Simulation summary

Task: estimate the LDA result for a (001)-cut slab of Ag (about 12 Å thick, with Cu for the outermost Ag).
Answer: average distance from each atom to its closest neighbor 2.666 angstrom, thickness d from the bottommost to the topmost atom 9.337 angstrom and dNN between a substituted site and the rest of the film 2.584 angstrom

Task: estimate the PBEsol result for trigonal TiZr in P-3m1.
Answer: formation energy per atom 0.1 eV per atom

Task: estimate the PBE+D3 result for the (11-20) surface plane of trigonal Mg2O3Zn in P-3m1 (7.5 Å film).
Answer: electron affinity (EA) 3.4 eV

Task: estimate the MACE-MPA-0+D3(BJ) (machine-learned potential) result for a neutral O vacancy in O3-NaScO2 in R-3m (28-atom cell, from the pure elements).
Answer: formation energy 7.8 eV

Task: estimate the MACE-MPA-0 (machine-learned potential) result for ScCdInO4 in R3m (remark: without LO-TO splitting).
Answer: highest optical phonon frequency at Γ 540 1/cm

Task: estimate the r²SCAN+rVV10 result for a neutral S-on-Te antisite in In4TeSe2S in P3m1 (32-atom cell, from the pure elements) (remark: doubtful: it includes the strain energy of another functional's geometry).
Answer: formation energy -0.8 eV

Task: estimate the PBEsol result for WC-type MoN.
Answer: electronic density of states near the Fermi level (within about 0.2 eV) 0.550 states/eV per atom and mean Fermi velocity ⟨vF⟩ 6.224 10⁵ m/s

Q: What does EAM (force field) give for the (100) surface plane of monoclinic AlPb in C2/m (10.6 Å film)?
A: The surface energy is 0.5 J m-2.

Q: What does MACE-MPA-0 (machine-learned potential) give for the (111) surface plane of L12 Fe3Ga in Pm-3m (8.3 Å film)?
A: The surface energy is 1.7 J m-2.

Q: What does PBE give for monoclinic AsNb4P3 in C2?
A: The calculated band gap is 0.0 eV.

Task: estimate the PET-OMat-S (machine-learned potential) result for monoclinic Ge8LiN12Na3 in Cm.
Answer: formation energy per atom -0.3 eV per atom

Task: estimate the r²SCAN+rVV10 result for a neutral Nb interstitial in stibiocolumbite (NbO4Sb) (48-atom cell).
Answer: net spin magnetisation per cell 1 μB and largest single-site spin moment (m_max) 0.278 μB

Task: estimate the LDA result for the (001) surface plane of monoclinic CuNi in C2/m (12.6 Å film).
Answer: average distance from each atom to its closest neighbor 2.406 angstrom, vertical distance between the film's topmost and bottommost nuclei 11.39 angstrom and smallest interatomic separation 2.385 angstrom

Task: estimate the LDA result for Ge at the Al position in rhombohedral AlN2Sc in R-3m (1 in 7) (remark: doubtful: it includes the strain energy of another functional's geometry).
Answer: substitution energy 3.9 eV

Task: estimate the PBE result for A15 Mo3Si.
Answer: crystallographic density Dx 8.866 g/cm^3, average distance from each atom to its closest neighbor 2.527 angstrom, lattice parameter a 4.910 angstrom and mean separation ⟨d⟩ between molybdenum and its 14 closest neighbors 2.853 angstrom
Experimentally, Mo3Si (Pm-3n) has a density of 8.968 g/cm³ (X-ray) and a = 4.89 Å.

Q: What does PBE+D3(BJ) give for triclinic C10GeSi8Sn in P1 (remark: doubtful: it includes the strain energy of another functional's geometry)?
A: The formation energy per atom is -0.1 eV per atom.

Task: estimate the PBE result for orthorhombic GePt2Si3Zr2 in Pmm2.
Answer: electronic density of states near the Fermi level (within about 0.4 eV) 0.508 states/eV per atom

Task: estimate the PBEsol result for the (11-20) surface plane of rhombohedral Cd2IP in R3m (6.5 Å film).
Answer: electron affinity (EA) 3.8 eV

Q: What does PBE+D3(BJ) give for the (100) surface of SrBiO2Cl in Cmcm (5.7 Å film)?
A: The electron affinity (EA) is 3.8 eV.

Q: What does HSE06@PBE give for CdBiO2Cl in P21/m?
A: The calculated band gap is 4.0 eV.

Q: What does PBE+D3(BJ) give for a two-dimensional crystal of orthorhombic MoSe3TeW in Pmn21 (2 layers) (remark: doubtful)?
A: The electron affinity (EA) is 4.3 eV.

Q: What does HSE06+D3(BJ) give for tetragonal AsGa3P2 in P-4m2?
A: The calculated widest band gap in the vicinity of the Fermi level is 2.059 eV and the calculated gap between the highest occupied and lowest unoccupied levels is 2.059 eV.

Task: estimate the r2SCAN result for monoclinic AlBInP4Sc in Cm (remark: doubtful: the cell and its end members may not have kept one structure).
Answer: In2AlBP4–Sc2AlBP4 mixing energy (Cm endmembers as reference) 6.575 meV atom⁻¹

Q: What does r2SCAN give for a neutral Se-on-S antisite (site 3 of 3) in monoclinic Pb6S5Se in P2/m (24-atom cell)?
A: The average nearest-neighbor outward relaxation at the defect site is 0.050 angstrom and the largest displacement magnitude among host-lattice atoms is 0.052 angstrom.

Q: What does PBEsol give for a (0001) film of Co (about 8 Å thick)?
A: The magnetization M is 1.6 μB per atom.

Task: estimate the WC result for a neutral Ge interstitial in rhombohedral CGeSiSn in R3m (28-atom cell).
Answer: electronic density of states near the Fermi level (within about 0.4 eV) 0.120 states/eV per atom

Q: What does PBEsol give for monoclinic HfO4Ti in P21/m?
A: The calculated direct gap Eg,dir is 3.396 eV.

Task: estimate the LDA result for a neutral vacancy on the Bi sublattice in rhombohedral AsBiBrNa in R3m (28-atom cell) (remark: doubtful).
Answer: net spin magnetisation per cell 0.000 μB and largest single-site spin moment (m_max) 0.000 μB

Task: estimate the PBE+D3(BJ) result for a two-dimensional crystal of rhombohedral In2SeTe in R3m (1 layer).
Answer: energy of cleavage 0.3 J m-2

Task: estimate the PBEsol result for CaSn3S4 in Pm-3m.
Answer: crystallographic density Dx 4.648 g/cm^3, average distance from each atom to its closest neighbor 2.861 angstrom, lattice parameter a 5.722 angstrom and mean separation ⟨d⟩ between sulfur and its 6 closest neighbors 2.861 angstrom

Task: estimate the HSE06 result for a sheet of TaVO5 in P21/m (2 layers).
Answer: calculated band gap 3.3 eV

Q: What does PBEsol give for a neutral Te vacancy (next to 2 Cd and 2 Mg) in MgCdHgTe3 in Imm2 (30-atom cell, from the pure elements)?
A: The formation energy is 2.7 eV.